Formula	Space group	Case	Functional	Mean atomic volume [A^3/atom]	measured
Y4As3Se	I4/mmm, no. 139	-	r2SCAN meta-GGA	24.4	-
Te3Se4	C2/c, no. 15	-	r2SCAN+rVV10	28.9	-
Sc3PS2	Immm	-	r2SCAN meta-GGA	18.1	-
palladium gold hydride (PdAu3H)	P4/nmm, no. 129	-	r2SCAN meta-GGA	14.3	-
Ga4AlAs5	I-4	-	r2SCAN meta-GGA	22.8	-
As2Se3	R-3m	-	HSE06+D3	21.6	As2Se3 (P21/c): volume 25.93 Å³/atom (diffraction)
Cd4SiAs4	P2_1, no. 4	no spin	r2SCAN+rVV10	24.5	-
PbBiHfO4Cl	P2_1/c, no. 14	-	r2SCAN+rVV10	16.3	-